First-principles data

At the PBE+U level, CoNi11O16 in P-4m2 shows a lattice constant a of 5.852 Å and a lattice constant c of 8.251 Å.
At the PBE level, monoclinic Ti$_{2}$WPtSi$_{4}$ in Pm shows a density of states within about 0.2 eV of the Fermi level of 0.431 states/eV per atom.
At the HSE06@PBE level, Zr2N2O in I4/mmm (at 3 GPa) shows a calculated smallest direct gap of 3.334 eV.
According to LDA, tetragonal SnWO$_{5}$ in I4mm (remark: doubtful) has a hole mass (harmonic mean over directions) of 1.520 m_e.
According to PBEsol, rhombohedral magnesium silicon nitride (MgSiN$_{2}$) in R3m (in the unit cell of MgGeN$_{2}$) has an elastic constant C33 of 240.2 GPa, an elastic constant C44 of 60.07 GPa, a Poisson's ratio (Hill average) of 0.216, a longitudinal speed of sound in a polycrystal of 8.323 km/s, a transverse speed of sound in a polycrystal of 5.009 km/s and an elastic Debye temperature of 721.0 K. Measurements on unstrained MgSiN2 (Pna21) find a Poisson's ratio of 0.246 (powder), a longitudinal speed of sound of 10.33 km/s (polycrystal), a transverse speed of sound of 5.99 km/s (polycrystal) and a Debye temperature of 900 K (polycrystal, from elastic constants).
According to PBE, wurtzite gallium mononitride has a lowest optical phonon at the zone centre (negative if imaginary) of 137.5 cm⁻¹, a mean electronic relative permittivity of 6.002 and a long-wavelength refractive index (mean over directions) of 2.450. As measured, GaN (P63mc) has an electronic permittivity of 5.3 and a refractive index of 2.35 (wurtzite, at 1000 nm).
At the rev-vdW-DF2 level, monoclinic cobaltous chloride (CoCl$_{2}$) in C2/m (in the unit cell of MnCl$_{2}$) shows a magnetic moment of 0.00 μB/atom.
According to LDA, orthorhombic EuZnSiSe$_{4}$ in Ama2 (+0.5% (010) biaxial strain) has a longest distance from Si to its first shell of neighbours of 2.313 Å and a strain normal to the (010) plane of -0.253 %.
According to PBE, a sheet of ZnGeI4 has an electron affinity of 4.24 eV.
At the SCAN level, monoclinic ordered Sn$_{0.5}$Ge$_{0.5}$O in P2$_{1}$/m shows a hole mass (harmonic mean over directions) of 0.594 m_e.
At the GW (G₀W₀@PBE) level, HfSSe in P3m1 (+2% uniaxial strain along [11-20], other dimensions held) shows a calculated band gap of 1.39 eV.
According to HSE06@PBE, Mg3CdZn2O6 in Cm (+2.4% biaxial strain in the (001) plane) has a calculated band gap of 3.16 eV.
At the PBE+D3(BJ) level, WMoS4 in R3m (+0.75% uniaxial strain along [1-100]) shows a calculated band gap of 0.81 eV. As measured, Mo0.5W0.5S2 (R3m) has a band gap of 2.2 eV (nanostructure, 1 layer, 295 K, scanning tunnelling spectroscopy).
According to LDA, a 2D form of lead monoselenide (PbSe) (+1% in-plane uniaxial strain perpendicular to the shortest lattice vector, other dimensions fixed) has a calculated smallest direct gap of 1.139 eV.
At the optB86b-vdW level, orthorhombic In$_{3}$GaSb$_{2}$P$_{2}$ in Cmm2 (at p = 3 GPa) shows a volume of 27.5 Å³/atom.
At the vdW-DF-C09 level, cubic lead ferrotantalate (Pb$_{2}$FeTaO$_{6}$) in Fm$\bar{3}$m (uniaxial [111] strain of +3%) (remark: not the ground state) shows a largest spin moment on one atom of 3.972 μB. When unstrained Pb2FeTaO6 (alloy, R3m) is measured, the ordered moment is 3.08 μB (for Fe, 10 K, neutron powder diffraction).
At the PBEsol level, orthorhombic ordered Si$_{0.5}$Sn$_{0.5}$ in Imm2 (uniaxial [100] strain of -2%) shows a longest distance from Si to its first shell of neighbours of 2.600 Å and a mean transverse strain of 0.455 %.
At the PBEsol level, orthorhombic Hf$_{2}$TiNb$_{2}$N$_{5}$ in Immm (+2.25% biaxial strain in (010), no Poisson relaxation) shows a mean distance to the nearest neighbour of 2.198 Å, a shortest distance from Ti to its first shell of neighbours of 2.196 Å and a longest distance from Ti to its first shell of neighbours of 2.198 Å.
According to PBE+U, GdNdNi12P7 in P-6 has a volume of 12.6 Å³/atom.
According to PET-MAD-S 1.6 (machine-learned potential), monoclinic PtPdF$_{8}$ in C2 has a lowest optical phonon at the zone centre (negative if imaginary) of 60.50 cm⁻¹.
At the PBE+U level, orthorhombic Na$_{2}$InMnF$_{8}$ in Cmcm shows a formation energy of -2.88 eV/atom.
According to PBEsol+D3, Hg2ClI in I4mm has an electron effective mass of 0.33 m_e.
At the HSE06@PBE level, orthorhombic Si$_{2}$GeO$_{6}$ in C222 (+0.75% (001) biaxial strain) shows a calculated band gap of 6.55 eV.
At the PBEsol level, rhombohedral GeTa$_{3}$C$_{3}$Sn in R3m shows a density of 9.973 g/cm³, a mean distance to the nearest neighbour of 2.133 Å, a lattice constant a of 3.344 Å, a lattice constant c of 39.72 Å and a mean distance from the Ta site to its first shell of neighbours of 2.057 Å.
According to PBEsol, B2 HfRu in Pm-3m has a volume of 16.5 Å³/atom. As measured, it has a volume of 16.77 Å³/atom (diffraction).
At the HSE06 level, HfZr3O8 in C222 shows a calculated band gap of 5.65 eV.
According to PBEsol, rhombohedral Cd$_{2}$PCl in R3m (+0.8% (0001) biaxial strain) has a volume of 27.5 Å³/atom.
According to PBE+U, orthorhombic Y$_{2}$TiCrO$_{7}$ in Cmc2$_{1}$ has a volume of 11.9 Å³/atom.
According to PBE+D3(BJ), alpha-elemental tin in Fd$\bar{3}$m has a volume of 35.5 Å³/atom. Measurements on it find a volume of 34.19 Å³/atom (diffraction).
At the PBE+D3(BJ) level, cubic ordered CdTe$_{0.75}$Se$_{0.25}$ in P$\bar{4}$3m (-3% (111) biaxial strain) shows an energy relative to the unstrained cell of 12.91 meV/atom and a mean in-plane stress, positive in tension of -2.090 GPa.
According to PET-OMAD-S (machine-learned potential), cubic caesium lead fluoride in Pm$\bar{3}$m (-0.75% (001) biaxial strain) has a volume of 22.1 Å³/atom. As measured, unstrained CsPbF3 (Pm-3m) has a volume of 21.77 Å³/atom (diffraction).
According to PBEsol+D3(BJ), trigonal antimony(III) iodide (at p = 8 GPa) has a calculated smallest direct gap of 1.652 eV. In experiments on SbI3 (R-3) at ambient pressure, the band gap is 2.2 eV.